Calculated properties

Within DFT-r2SCAN, orthorhombic SnGe$_{2}$N$_{2}$ (Cmc2$_{1}$) is found to have a rigidity modulus of 55 GPa and a Young's modulus of 131 GPa. Within DFT-r2SCAN, Ac2Ge2O7 (P21/c) is found to have a rigidity modulus of 35 GPa and a Young's modulus of 91 GPa. tetragonal Y$_{4}$ScRu$_{3}$ (P4/mmm) was studied in DFT-r2SCAN, where its rigidity modulus equals 37 GPa and its Young's modulus equals 95 GPa. Within DFT-r2SCAN, LiAgSc2S4 (Imma) is found to have a rigidity modulus of 33 GPa and a Young's modulus of 86 GPa. Within DFT-r2SCAN, Ba2Nb5O9 (P4/mmm) is found to have a rigidity modulus of 116 GPa and a Young's modulus of 290 GPa. orthorhombic ZnBeS$_{2}$ (Pmc2$_{1}$) was studied in DFT-r2SCAN, where its rigidity modulus equals 48 GPa and its Young's modulus equals 122 GPa. Within DFT-r2SCAN, Cs2Sr2SbAsO6 (P-3) is found to have a rigidity modulus of 19 GPa and a Young's modulus of 48 GPa. Within DFT-r2SCAN, tetragonal BaReIrB$_{2}$ (I-4m2) is found to have a rigidity modulus of 45 GPa and a Young's modulus of 118 GPa. rhombohedral Lu$_{2}$SbTe (R-3m) was studied in r2SCAN+rVV10, where its rigidity modulus equals 41 GPa and its Young's modulus equals 103 GPa. Within r2SCAN+rVV10, orthorhombic LaY$_{3}$Rh$_{3}$PtSbTe$_{3}$ (Amm2) is found to have a rigidity modulus of 45 GPa and a Young's modulus of 117 GPa. rhombohedral Mg$_{3}$NiO$_{4}$ (R-3m) was studied in r2SCAN+U+rVV10, where its rigidity modulus equals 131 GPa and its Young's modulus equals 316 GPa. Within DFT-r2SCAN, tetragonal Be$_{2}$SiO$_{4}$ (I-42d) is found to have a rigidity modulus of 128 GPa and a Young's modulus of 317 GPa. Experimentally, Be2SiO4 (R-3) has a shear modulus of 98.9 GPa (isotropic average of measured elastic constants).